DFT results

We ran PBEsol+DMFT on PtCoFe₉Mn [I4/mmm, #139] (ordered I4/mmm structure with 0% unlike-atom pairs) and found that its maximum dynamically screened moment of a d shell in the paramagnetic state is 3.012 μ_B and its largest instantaneous d-shell magnetic moment is 3.342 μ_B.
We ran PET-OMAD-S (machine-learned potential) on LiVOsSn [F-43m] and found that its polycrystalline shear modulus in the Voigt-Reuss-Hill approximation is 45.90 GPa, its Hill-averaged Young's modulus is 126.1 GPa, its c11 is 208.7 GPa, its c12 is 144.8 GPa, its c44 is 58.50 GPa and its Poisson's ratio νH in the Hill approximation is 0.373.
When Rb₃SbF₆ [R3, #146] (+2% biaxial strain parallel to (0001), zero out-of-plane strain) is calculated with PBEsol (remark: doubtful), the directional harmonic mean hole mass ⟨1/mh*⟩⁻¹ is 5.814 m_0.
We ran SevenNet-l3i5 (machine-learned potential) on Zr₂Mn₂CSi₂ [I4/mmm, #139] and found that its c44 is 34.97 GPa, its Poisson's ratio νH in the Hill approximation is 0.344, its longitudinal wave speed cL in a polycrystal is 5.870 km/s, its transverse elastic wave velocity in the polycrystal is 2.860 km/s and its θD from elastic constants is 394.2 K.
We ran r2SCAN on Mo5V [C2/m] and found that its volume per atom is 15 Å³/atom.
When Zr2TiVS8 [P-3m1] is calculated with r²SCAN+D3(BJ), the heat of formation is -1.5 eV per atom.
When NbMn2Ga [Fm-3m] (spins alternating (001) planes) is calculated with HSE12 (remark: doubtful), the volume per atom is 16 Å³/atom.
We ran PBEsol on GaCo₃Ge₂ [P6/mmm, #191] and found that its lattice constant a is 4.958 angstrom, its c is 3.785 angstrom, its calculated density is 8.075 g/cm3 and its mean NN distance is 2.390 angstrom.
When PbMg₂Cl₆ [P3̄1m, #162] ((0001) biaxial strain, ε = +3%) is calculated with LDA (remark: doubtful), the CBM effective mass is 0.75 m_0.
As measured, unstrained TiSrO3 (cubic perovskite, Pm-3m) has a smallest direct gap of 3.77 eV (single crystal, 300 K, spectroscopic ellipsometry). We ran PBEsol on TiSrO₃ [I4/m, #87] ((001) biaxial strain, ε = -1%) and found that its calculated minimum direct band gap is 2.892 eV.
When Cr₂B₃ [Cmcm, #63] (shear strain of +1.2% between the [100] and [001] directions) is calculated with r2SCAN, the DOS within ~0.2 eV of EF is 0.584 states/eV per atom, the energy relative to the unstrained structure is 0.822 meV atom⁻¹ and the shear stress τ is 2.835 GPa.
When Ba2Ca2Zn2AsPBi2 [Cm] is calculated with PBEsol, the volume per atom is 28 Å³/atom.
When PdBaSb₂ [Cmcm, #63] is calculated with WC (remark: doubtful), the DOS within ~0.2 eV of EF is 0.316 states/eV per atom.
When BiPbAu [P3m1, #156] is calculated with HSE06 (remark: doubtful: it includes the strain energy of another functional's geometry), the heat of formation is 0.0 eV per atom.
In experiments on AuBa (Pnma), the volume is 32.83 Å³/atom (diffraction). When AuBa [Pm3̄m, #221] is calculated with PBEsol, the volume per atom is 30 Å³/atom.
We ran PBEsol+DMFT on RhNi₅MnTa [Pmmm, #47] (uniaxial strain ε = -0.8% along [010]) and found that its maximum dynamically screened moment of a d shell in the paramagnetic state is 3.651 μ_B and its largest instantaneous d-shell magnetic moment is 3.793 μ_B.